We ran rev-vdW-DF2 on InGa₂S₃ in No. 12 and found that its effective mass of electrons is 0.28 mₑ.

We ran PBEsol on Sr2Cu2BiSb in P-4m2 and found that its lowest zone-center optical phonon frequency (negative if imaginary) is 27.17 1/cm.

When Zr₄RhCo in No. 97 is calculated with PBEsol, the enthalpy of formation is -0.4 eV per atom.

We ran PET-OMat-S (machine-learned potential) on Ga₂Al₄Sb₅P in No. 156 (remark: without LO-TO splitting) and found that its highest optical phonon frequency at Γ is 339 1/cm.

When HfZr₂S₆ in No. 12 is calculated with HSE06+D3(BJ) (remark: doubtful: it includes the strain energy of another functional's geometry), the enthalpy of formation is -1.8 eV per atom.

We ran HSE12 on La₂BiSbO₄Te₂ in No. 38 and found that its calculated VBM–CBM gap is 1.6 eV.

When SiO₂ (silicon dioxide) in No. 230 (-1.5% biaxial strain parallel to (111)) is calculated with r2SCAN (remark: without LO-TO splitting), the highest optical phonon frequency at Γ is 1235 1/cm. Measurements on unstrained SiO2 (P42/mnm) find a highest zone-centre phonon of 966.2 cm⁻¹ (Raman).

When CoTi₃Cu₄ in No. 99 is calculated with HSE06 (remark: doubtful: it includes the strain energy of another functional's geometry), the enthalpy of formation is 0.1 eV per atom.

We ran r2SCAN on TiFeCoGe in No. 216 (in the unit cell of CrFeCoGe) and found that its B0 is 265 GPa.

When Ta2FeCu in P4/mmm is calculated with r2SCAN, the enthalpy of formation is 0.1 eV per atom.

We ran LDA on In₂Te₃ (diindium tritelluride) in No. 156 (remark: doubtful: it includes the strain energy of another functional's geometry) and found that its enthalpy of formation is 0.0 eV per atom. In the lab, In2Te3 (F-43m) shows a formation enthalpy of -47.4 kcal/mol, or -0.411 eV/atom (298 K, combustion calorimetry).

We ran PBEsol on Ti₂Co₄AlIr in No. 123 and found that its volume is 12 Å^3/atom.

We ran HSEsol+SOC on 2H-tantalum(IV) sulfide (+2.4% [11̄00] uniaxial strain) and found that its calculated VBM–CBM gap is 0.0 eV.

We ran PET-MAD-S 1.6 (machine-learned potential) on KPtF₃ in No. 221 and found that its B0 is 86 GPa.

When Rh₂Ag₃ in No. 166 (under an applied pressure of 4 GPa) is calculated with r2SCAN, the volume is 15 Å^3/atom.

We ran vdW-DF3-opt1 on HfO2 in Pbca and found that its volume is 13 Å^3/atom. As measured, it has a volume of 11.04 Å³/atom (diffraction).

When N (nitrogen) in No. 12 (under an applied pressure of 2 GPa) is calculated with rev-vdW-DF2 (remark: doubtful), the harmonic mean of the directional hole effective masses is 3.895 mₑ.

We ran r2SCAN on CoIr₃Ge₂ in No. 187 (under an applied pressure of 2 GPa) and found that its calculated VBM–CBM gap is 0.0 eV.

We ran SCAN on In2Al5P3As4 in R3m (at 1 GPa) and found that its harmonic mean of the directional hole effective masses is 0.275 mₑ.

When Ca₂MgMoO₆ in No. 2 (in the unit cell of Sr₂MgMoO₆) is calculated with HSE06, the calculated VBM–CBM gap is 3.6 eV.

When Ba6HfSn3O14 in Amm2 is calculated with MACE-MPA-0+D3(BJ) (machine-learned potential), the volume is 16 Å^3/atom.

When hexagonal diamond silicon in No. 194 (-3.6% biaxial strain parallel to (112̄0)) is calculated with r2SCAN, the volume is 19 Å^3/atom. In experiments on unstrained Si (Fd-3m), the volume is 20.02 Å³/atom (298 K, diffraction).

We ran PBEsol+SOC on LiNbO₃ (LN) in No. 167 (in the unit cell of LiUO₃) and found that its calculated VBM–CBM gap is 1.8 eV. Experimentally, unstrained LiNbO3 (phase not stated) has a band gap of 4.19 eV (6 K, indirect, optical absorption).

We ran SCAN on a nanosheet of Sn₂SSe and found that its conduction band minimum below the vacuum level is 3.2 eV.